formula & symmetry & case & experiment & functional & remark & result \\
\hline
TiCs2Br5I & I4mm, No. 107 & (100) slab, 15.3 Å thin film & - & PBEsol & - & E_surf 0.1 J/m^2 \\
Ti5Se4 & I4/m, No. 87 & (001) slab, 3.4 Å thin film & - & HSE06 & - & electron affinity χ 3.6 eV \\
Fe3Si & P63/mmc & - & Fe3Si (D0_3 (AlFe3 type), Fm-3m): magnetic anisotropy constant = 0.0108 MJ/m³ (0 K); Fe3Si (Fm-3m): ordered moment = 2.2 μB (for Fe) & rVV10 & - & density of states within about 0.2 eV of the Fermi energy 1.167 states/eV per atom; spin polarisation in the vicinity of the Fermi level -2.00 %; maximum spin magnetic moment on a single atom 1.794 Bohr magnetons; MCA energy (positive for easy-axis anisotropy) 0.110 meV per atom; volumetric magnetocrystalline anisotropy Kmc (positive for easy axis, negative for easy plane) 1.566 MJ/m³; atomic orbital magnetic moment (most magnetic element) 0.045 Bohr magnetons \\
MgZn5S5Se & Pm & neutral S vacancy (site 5 of 5), 24-atom cell, from the pure elements & - & PET-OMAD-S (machine-learned potential) & - & defect formation enthalpy ΔHf 3.6 eV \\
SbTeCl & P3m1, No. 156 & two-dimensional (2D) nanosheet, 3 monolayers & - & rVV10 & doubtful & work function φ 6.9 eV \\
Y2PTe & R-3m, No. 166 & (11-20) slab, 6.1 Å thin film & - & PET-OMAD-S (machine-learned potential) & - & E_surf 1.2 J/m^2 \\
TiZr2C & P-6m2, No. 187 & phosphorus substitutional on carbon (PC), on 1 of 8 sublattice sites & - & PBEsol & - & energy of substitution 0.2 eV \\
VS & P-6m2 & neutral H interstitial, 36-atom cell, S-rich & - & HSE06 & doubtful: it includes the strain energy of another functional's geometry & defect formation enthalpy ΔHf 0.5 eV \\
Cd5ZnSe3Te3 & Pm, No. 6 & - & - & PET-MAD-S 1.6 (machine-learned potential) & - & VRH shear modulus G 15.47 GPa; modulus of elasticity (Hill average) 41.41 GPa; Poisson's ratio (Hill) 0.339; polycrystalline longitudinal sound velocity 3.366 km s⁻¹; polycrystalline shear wave velocity 1.663 km s⁻¹; elastic Debye temperature θD 177.2 K \\
In4Co2Sc5 & Pbam, No. 55 & (100) slab, 7.5 Å thin film & - & r2SCAN+rVV10 & - & computed band gap Eg 0.0 eV \\
ordered Mg0.125Zn0.875O & C2, No. 5 & neutral zinc monovacancy (VZn) (site 4 of 4), 32 atoms/cell & - & rev-vdW-DF2 & doubtful: the moment doesn't fit the electron count, so bands are partly filled on this k-mesh & total spin magnetic moment of the cell 1.799 Bohr magnetons; maximum spin magnetic moment on a single atom 0.233 Bohr magnetons \\
AlCoHf & P-62m, No. 189 & (10-10) slab, 5.9 Å thin film & - & LDA & doubtful: it includes the strain energy of another functional's geometry & E_surf 2.7 J/m^2 \\
indium gallium zinc oxide (InGaZnO4) & R3m, No. 160 & tungsten substitutional on indium (WIn), on 1 of 4 sublattice sites & - & r2SCAN+rVV10 & - & total spin magnetic moment of the cell 2.902 Bohr magnetons; maximum spin magnetic moment on a single atom 1.636 Bohr magnetons \\
GaIn2P2Sb & I-4m2, No. 119 & (100) slab, 4.2 Å thin film & - & r2SCAN+rVV10 & - & valence band maximum below the vacuum level 4.7 eV \\
Cd3Mg3S5Te & Cm, No. 8 & arsenic substitutional on sulfur (AsS) (site 3 of 5), on 1 of 15 sublattice sites & - & PBEsol & doubtful & total spin magnetic moment of the cell 0.000 Bohr magnetons; maximum spin magnetic moment on a single atom 0.143 Bohr magnetons \\
ordered LaSi0.875Ge0.125 & Cm, No. 8 & - & - & PBEsol & - & E_f -0.8 eV atom⁻¹ \\
NaAg2BiBr6 & R3 & Ca substituting for Na, 1 in 4 & - & PBEsol & - & total spin magnetic moment of the cell 1 Bohr magnetons; maximum spin magnetic moment on a single atom 0.126 Bohr magnetons \\
W9NbTa2 & Immm, No. 71 & - & - & PBEsol & - & K0 292 GPa \\
rubidium metavanadate (RbVO3) & Pbcm, No. 57 & (010) slab, 11.3 Å thin film & - & PBEsol & - & electron affinity χ 3.3 eV \\
CoPt3 & R-3m & - & Co0.25Pt0.75 (Pm-3m): saturation moment per atom = 0.7 μB & SOGGA & - & magnetic moment per atom 0.7 μB per atom \\
Pd2F5 & P-1 & - & - & r2SCAN & - & density of states within about 0.4 eV of the Fermi energy 0.425 states/eV per atom \\
Mn2ErGe2 & I4/mmm, No. 139 & - & - & PBEsol+DMFT & - & largest lasting magnetic moment of any d shell in the paramagnetic regime 2.198 Bohr magnetons; maximum short-time (τ = 0) d-shell moment 2.776 Bohr magnetons \\
ordered Sb2Se1.5Te1.5 & Immm, No. 71 & - & - & r2SCAN & - & density of states within about 0.2 eV of the Fermi energy 0.486 states/eV per atom \\
Al3Mo2V2 & R-3m, No. 166 & neutral molybdenum monovacancy (v_Mo), 28 atoms/cell & - & r2SCAN & - & density of states within about 0.4 eV of the Fermi energy 0.579 states/eV per atom \\
Sn2In3PdCa3 & P-62m, No. 189 & - & - & PBEsol & - & K0 55 GPa \\
Sc2TiZnN & P2/m & - & - & WC & - & density of states within about 0.4 eV of the Fermi energy 0.601 states/eV per atom \\
ordered MoS1.5Te0.5 & C2/m, No. 12 & two-dimensional (2D) nanosheet, 1-layer slab & - & HSE12s & doubtful & valence band maximum below the vacuum level 5.4 eV \\
CuNiSr2P2 & P-6m2, No. 187 & - & - & PET-OMat-S (machine-learned potential) & - & minimum optical phonon frequency ω_min at the Γ point (imaginary modes negative) 92.33 cm^-1 \\
NbAgRb2Se4 & Fddd, No. 70 & (100) slab, 6.0 Å thin film & - & PET-OMat-S (machine-learned potential) & - & E_surf 0.7 J/m^2 \\
RhCu2In & I-4m2 & (100) surface, 7.8 Å film & - & MACE-MPA-0 (machine-learned potential) & - & E_surf 1.2 J/m^2 \\
SnLiRbCl6 & P312, No. 149 & (11-20) slab, 6.5 Å thin film & - & r2SCAN+D3(BJ) & - & electron affinity χ 4.3 eV \\
GeSi6C & R3m, No. 160 & (11-20) slab, 3.7 Å thin film & - & r2SCAN & - & computed band gap Eg 0.7 eV \\